Calculated properties

compound, space group, functional, calculated band gap [eV], lab value
MgSb2O6, P42/mnm, HSE, 3.17, "optical gap = 4.3 eV (powder, optical)"
tetragonal AlNaTe2, #140, DD-r2SCANH with spin-orbit coupling, 2.37, -
triclinic Cd15Hg16O16PdSe16, #1, HSE, 0.29, -
monoclinic Al4Ba6O15Y2, #13, r²SCAN, 4.58, -
orthorhombic Gd5O12Y3, #24, HSE, 5.33, -
tetragonal CuIn2LiTe4, #82, DD-r2SCANH with spin-orbit coupling, 1.45, -
chalcopyrite AgAlSe2, I-42d, DD-RSH-CAM with spin-orbit coupling, 2.90, band gap = 2.55 eV
hexagonal AgBa3N, #194, HSE, 0.00, -